D022 VPd3: calculated and measured properties

Longitudinal speed of sound
- calculated, DFT-r2SCAN: 5.21 km/s
- experiment: 5.14 km/s (by ultrasonic measurement, on a polycrystal)

Volume
- calculated, SevenNet-l3i5 (machine-learned potential): 14.73 Å³/atom
- calculated, PET-OMat-S (machine-learned potential): 14.62 Å³/atom
- calculated, DFT (LDA): 13.68 Å³/atom
- calculated, vdW-DF2: 16.02 Å³/atom
- calculated, DFT-PBEsol: 14.02 Å³/atom
- calculated, MEAM (force field): 14.51 Å³/atom
- calculated, DFT-PBE: 14.72 Å³/atom
- calculated, CHGNet 0.3.0 (machine-learned potential): 14.8 Å³/atom
- calculated, WC: 14.08 Å³/atom
- calculated, DFT-r2SCAN: 14.49 Å³/atom
- calculated, MACE-MPA-0 (machine-learned potential): 14.82 Å³/atom
- experiment: 14.34 Å³/atom (diffraction)

Lattice constant a
- calculated, DFT-PBEsol: 3.814 Å
- calculated, DFT-r2SCAN: 3.856 Å
- experiment: 3.847 Å (diffraction)

Lattice constant c
- calculated, DFT-r2SCAN: 7.785 Å
- calculated, DFT-PBEsol: 7.703 Å
- experiment: 7.753 Å (D022)

Transverse speed of sound
- calculated, DFT-r2SCAN: 2.68 km/s
- experiment: 2.66 km/s (by ultrasonic measurement, on a polycrystal)